LiAsBr4 [C2/m] by HSE → calculated E_g (direct) 2.933 eV
LiPbAs [P42/mmc, No. 131] by GGA-PBE → lowest zone-centre optic mode frequency (negative when imaginary) -114.1 cm^-1
MgZnO2 [P3m1, No. 156], -1% biaxial strain in the (0001) plane by PW91 → conduction-band effective mass 0.26 mₑ
InPO4 [I41/amd] by GGA-PBEsol → volume per atom 11.1 A^3/atom; vs observed: InPO4 (Cmcm): volume = 11.75 Å³/atom (diffraction)